DFT results

[r²SCAN] PtPS (space group P213): enthalpy of formation = -0.52 eV/atom
[LDA] tetragonal Al4PAs2Sb (space group I-42m): directionally averaged hole effective mass (harmonic mean) = 0.267 m_e
[r2SCAN+rVV10] tetragonal La2FeIn8 (space group P4/mmm), Mn-on-Fe substitution (Mn(Fe)), substituted fraction x = 1/4 (remark: not the ground state): ΔE_sub = -0.52 eV
[HISS] AcFI2, Br-on-I substitution (Br(I)) in a sheet, substituted fraction x = 1/18: calculated largest gap near E_F = 4.855 eV, calculated gap between the highest occupied and lowest unoccupied levels = 4.855 eV
[PBEsol] (010)-oriented monoclinic Zr3Zn4In2 surface (space group C2/m), film 6.6 angstroms in thickness: density of states within about 0.2 eV of the Fermi energy = 1.000 states/eV per atom
[vdW-DF-C09] (001)-oriented tetragonal Ti2Rh surface (space group I4/mmm), film 4.8 angstroms in thickness: vacuum work function = 3.08 eV
[WC] Hf5Te4 (space group I4/m), I substituting for Te, 1 in 12 (remark: doubtful: it includes the strain energy of another functional's geometry): ΔE_sub = 0.83 eV
[PBEsol] (100)-oriented orthorhombic NbSiC2 surface (space group Pmn21), film 4.8 angstroms in thickness: E_surf = 2.03 J m⁻²
[AM05] alpha-Ti2O3: density of states within about 0.4 eV of the Fermi energy = 0.589 states/eV per atom
[evGW0@r2SCAN] orthorhombic CdGa2O4 (space group Ama2): calculated largest gap near E_F = 2.520 eV, calculated gap between the highest occupied and lowest unoccupied levels = 2.520 eV; vs experimental value: CdGa2O4 (Fd-3m): band gap 3.5 eV (powder, diffuse reflectance)
[r²SCAN] tetragonal La2Cu3ZnAl4 (space group P-4m2), neutral Al-site vacancy (V(Al)) (site 2 of 3), supercell of 30 atoms: mean radial shift ⟨Δr⟩ of the defect's first neighbours (negative if inward) = -0.007 Å, maximum host-atom displacement = 0.162 Å
[PET-MAD-S 1.6 (machine-learned potential)] orthorhombic Hf2Zr4Si3 (space group Amm2): bulk modulus B = 118 GPa
[SCAN+rVV10] triclinic Ir3Zn7 (space group P-1), Ni-on-Zn substitution (Ni(Zn)) (site 4 of 4), substituted fraction x = 1/21: density of states within about 0.4 eV of the Fermi energy = 0.318 states/eV per atom
[r²SCAN] orthorhombic CaCuSn (space group Pnma), neutral Ca self-interstitial (Ca(i)), supercell of 24 atoms: maximum host-atom displacement = 1.352 Å
[r²SCAN] LiInSi2O6 (space group C2/c), Pb substituting for In, 1 in 4: a = 9.895 Å, b = 9.225 Å, c-axis length = 5.416 Å, ⟨d⟩ from the doped site to its 6 NNs = 2.333 Å, ΔV_atom/V_atom = 2.541 %
[HSE12s] (100)-oriented tetragonal BaPdGe3 surface (space group I4mm), film 6.8 angstroms in thickness: density of states within about 0.2 eV of the Fermi energy = 0.406 states/eV per atom
[PBEsol] cubic NaTl2AlF6 (space group Fm-3m): calculated lowest direct bandgap = 4.292 eV
[TM] Pb4CdS5 (space group I4), (110) surface, 19.4 Å film: EA = 3.22 eV
[r²SCAN] trigonal CoCu3In6 (space group P3m1): enthalpy of formation = 0.00 eV/atom
[HSE06] InGaAl3As3Sb2 (space group C222): Ga2Al3As3Sb2–In2Al3As3Sb2 mixing energy (I-4m2 endmembers as reference) = 0.268 meV atom⁻¹
[PET-MAD-S 1.6+D3(BJ) (machine-learned potential)] ZnAlPS (space group R3m): single-crystal elastic constant C44 = 37.32 GPa, Poisson's ratio (Voigt–Reuss–Hill average) = 0.274, longitudinal wave speed c_L in a polycrystal = 6.420 km/s, transverse wave speed c_T in a polycrystalline solid = 3.581 km/s, θ_D from the mean sound velocity = 439.3 K
[HSE06] Ca2Sc2AlZn7 (space group Cmm2), close pair (remark: doubtful: the average over energy may be far from the value at the Fermi level itself, and can even change the other way): density of states within about 0.4 eV of the Fermi energy = 0.392 states/eV per atom
[PET-OMat-S (machine-learned potential)] Mo6MnFeAl4C4 (space group Cm): G_H = 89.16 GPa, aggregate Young's modulus Y (VRH) = 229.0 GPa, highest Γ-point phonon frequency of the simulation cell = 670.5 cm⁻¹, Mo3MnAl2C2–Mo3FeAl2C2 mixing energy (P3m1 endmembers as reference) = 2.524 meV atom⁻¹, Poisson's ratio (Voigt–Reuss–Hill average) = 0.284, longitudinal wave speed c_L in a polycrystal = 6.566 km/s
[HISS] As2Te3, 2D form: calculated largest gap near E_F = 1.045 eV, calculated gap between the highest occupied and lowest unoccupied levels = 1.045 eV